First-principles data

We ran DFT (PBEsol) on Ge8SiC (Imm2) (-2.4% biaxial strain in the (001) plane) (remark: without LO-TO splitting) and found that its highest phonon wavenumber at q = 0 (without LO–TO splitting) is 505 1/cm. We ran DFT (PBEsol) on GeSnO4 (P21/c) and found that its E_form is -1.7 eV/atom. We ran DFT (PBEsol) on the Rh-Cu-In compound RhCu2In (P4/mmm) (-1.2% uniaxial strain along [001]) and found that its lowest zone-center optical phonon frequency (negative if imaginary) is 128.8 1/cm. When RbAuSeSO8 (P1) is calculated with DFT (LDA), the E_form is -1.3 eV/atom. When Au2SbTe (P-6m2) is calculated with WC, the density of electronic states g(E) within roughly 0.2 eV on either side of the Fermi level is 0.431 states/eV per atom. We ran DFT (PBEsol) on calcium metatantalate (CaTa2O6) (P4/mmm) (on the lattice of SrTa2O6) (remark: doubtful) and found that its signed birefringence (nε − nω) is 0.000. When Hg2Zn3SeTe4 (R3m) is calculated with DFT (r2SCAN) (remark: without LO-TO splitting), the highest phonon wavenumber at q = 0 (without LO–TO splitting) is 190 1/cm. We ran DFT (PBEsol) on titanium diantimonide (TiSb2) (I4/mmm) and found that its (ρλ)_ab is 11.08 10⁻¹⁶ Ω m² and its c-axis resistivity–mean free path product is 11.03 10⁻¹⁶ Ω m². We ran N12 on B1 tantalum carbide (-1.5% uniaxial strain along [111]) and found that its volume is 11 Å³ per atom. As measured, unstrained TaC (Fm-3m) has a volume of 11.04 Å³/atom (diffraction). When CoAlGe (P4/nmm) is calculated with DFT (LDA), the magnetization M is 0.0 μ_B/atom. When Si5GeSn4 (R3m) (at 1 GPa) is calculated with DFT (r2SCAN), the volume is 26 Å³ per atom. When InGa3P2Bi2 (Amm2) is calculated with hybrid DFT (HSE06), the lowest zone-center optical phonon frequency (negative if imaginary) is 35.71 1/cm. When titanium zirconium molybdenum carbide (Ti2ZrMoC4) (Pmmm) is calculated with HISS, the density of electronic states g(E) within roughly 0.2 eV on either side of the Fermi level is 0.276 states/eV per atom. When H6O2ICl (R3m) (-2% biaxial strain in the (0001) plane) is calculated with r2SCAN+D3(BJ), the energy difference ΔE with respect to the unstrained lattice is 1.034 meV per atom and the average in-plane stress (tensile positive) is -0.584 GPa. We ran Stillinger-Weber (force field) on Cd4SSe2Te (I-42m) (remark: without LO-TO splitting) and found that its highest phonon wavenumber at q = 0 (without LO–TO splitting) is 346 1/cm. We ran HISS on the Sr-Cu-Zn compound SrCu3Zn2 (P6/mmm) (on the lattice of SrRh3Zn2) and found that its density of electronic states g(E) within roughly 0.2 eV on either side of the Fermi level is 0.281 states/eV per atom. We ran DFT (PBEsol) on V4GeSn3 (Amm2) and found that its E_form is 0.4 eV/atom. We ran HSEsol+SOC on the Ti-Mo-Zn compound TiMoZn4 (P4/mmm) and found that its density of electronic states g(E) within roughly 0.2 eV on either side of the Fermi level is 0.256 states/eV per atom. We ran mBEEF on Mg2AsPS6 (R3) (remark: doubtful: it includes the strain energy of another functional's geometry) and found that its E_form is -0.8 eV/atom. We ran r2SCANh on NaCu2PSe2S2 (Fmm2) and found that its volume is 20 Å³ per atom. We ran RPA@r2SCAN on tantalum nickel boride (TaNi2B2) (I4/mmm) and found that its E_form is -0.5 eV/atom. We ran DD-RSH-CAM on strontium calcium sulfide (SrCaS2) (R-3m) (+3% biaxial strain in the (10-10) plane, other dimensions held) and found that its computed VBM–CBM gap is 4.1 eV. When AuInTe2 (P1) is calculated with rVV10, the E_form is -0.1 eV/atom. We ran AM05 on ruthenium (Ru) (-2% uniaxial strain along [1-100]) (remark: doubtful) and found that its energy difference ΔE with respect to the unstrained lattice is 9.497 meV per atom.